First-principles data

Task: estimate the LDA result for monoclinic CaBiS₃ in C2/m.
Answer: orientationally averaged effective hole mass (harmonic average) 0.386 m₀

Q: What does TASK give for tetragonal VPd₇ in I4/mmm (+2% uniaxial strain along [110])?
A: The density of states N(E) averaged over approximately EF ± 0.2 eV is 0.823 states/eV per atom.

Q: What does HSE06 give for ZnSiN2 in I-42d (+2% biaxial strain in the (110) plane)?
A: The volume is 11 Å^3/atom.

Q: What does HSE06 give for hexagonal Si₅C in P-6m2 (-2% uniaxial strain along [1-100])?
A: The calculated electronic band gap is 0.0 eV.

Q: What does TM give for cubic In₄P₃Te in Pm-3m?
A: The formation energy per atom is 0.0 eV per atom.

Measurements on BaSi2 (orthorhombic BaSi2 type, Pnma) find a band gap of 1.3 eV (300 K, indirect).
Task: estimate the HISS result for EuGe2-type barium disilicide.
Answer: calculated electronic band gap 0.0 eV

Q: What does PBEsol give for hexagonal Ba₂PdAuP₂ in P-6m2 (at 4 GPa)?
A: The volume strain εV is -4.984 %.

Task: estimate the HSE06 result for trigonal Ce₂N₂Se in P-3m1 (-2% biaxial strain in the (0001) plane) (remark: without LO-TO splitting).
Answer: highest phonon wavenumber at q = 0 (without LO–TO splitting) 479 1/cm

Q: What does LDA give for tetragonal NiCu₄ in I4/m (+2.4% biaxial strain in the (001) plane) (remark: without LO-TO splitting)?
A: The highest phonon wavenumber at q = 0 (without LO–TO splitting) is 247 1/cm.

Experiment gives NaNiO2 (monoclinic Jahn-Teller distorted layered structure, C2/m) an ordered moment of 1 μB (powder, for Ni, neutron diffraction).
Q: What does HSE12s give for monoclinic sodium nickel oxide (NaNiO₂) in P2₁/c?
A: The highest spin magnetic moment among all atomic sites is 0.988 μ_B.

Q: What does rVV10 give for triclinic H₂SeCl in P1 (at 2 GPa)?
A: The d_max from Cl to its first coordination shell is 1.339 Å and the volume strain εV is -12.94 %.

Task: estimate the PBEsol result for Pb2Zn4S5Se in R3m.
Answer: lowest optical phonon frequency at Γ (imaginary shown as negative) -27.47 1/cm

In experiments on WS2 (R3m), the volume is 17.74 Å³/atom (diffraction).
Q: What does r²SCAN+D3(BJ) give for 3R-WS2 in R3m?
A: The volume is 18 Å^3/atom.

Q: What does B3PW91 give for rhombohedral ZnCdSn₂O₆ in R3?
A: The calculated min. direct gap is 2.955 eV.

Task: estimate the r2SCAN result for Co4MnFe3 in Im-3m (remark: doubtful).
Answer: mixing energy relative to CoFe and CoMn in the Pm-3m structure -34.44 meV/atom

Task: estimate the PBEsol result for YAgSSe in R-3m.
Answer: average electron effective mass 0.30 m₀